Computed values

| Formula | Space group | System | Theory | Volume [Å³/atom] | lab value |
|---|---|---|---|---|---|
| epsilon carbide (CFe$_3$) | - | - | r²SCAN | 10.2 | CFe3 (Pnma): volume 9.66 Å³/atom (60 K, diffraction) |
| Al2Ge2O7 | C2/c | - | r²SCANh | 11.4 | volume 11.39 Å³/atom (diffraction) |
| La$_2$LiSn$_6$ | Cmmm | - | r²SCAN | 27.3 | - |
| tetragonal Al1 Nd5 Te4 | I4/m | - | r²SCAN+rVV10 | 31.6 | - |
| HfZr3O8 | P1 | - | r²SCAN+rVV10 | 11.2 | - |
| AlFe$_4$Zr | F$\bar{4}$3m | - | r²SCAN | 13.6 | - |
| ordered In$_{0.5}$Ga$_{0.5}$As$_{0.5}$P$_{0.5}$ | R3m | - | r²SCAN+rVV10 | 24.0 | - |
| Ba$_3$GaN | Imma | without spin polarization | rev-vdW-DF2 | 32.2 | - |
| ordered Cd$_{0.5}$Zn$_{0.5}$Se | Pna2$_1$ | - | r²SCAN+rVV10 | 25.2 | - |
| Ruddlesden–Popper Ba$_3$O$_7$Sn$_2$ | - | - | r²SCAN | 15.5 | - |
| CrNbSi | P$\bar{6}$2m | - | r²SCAN | 14.7 | - |
| Ca$_4$O$_5$Zn | I4 | - | r²SCAN | 13.0 | - |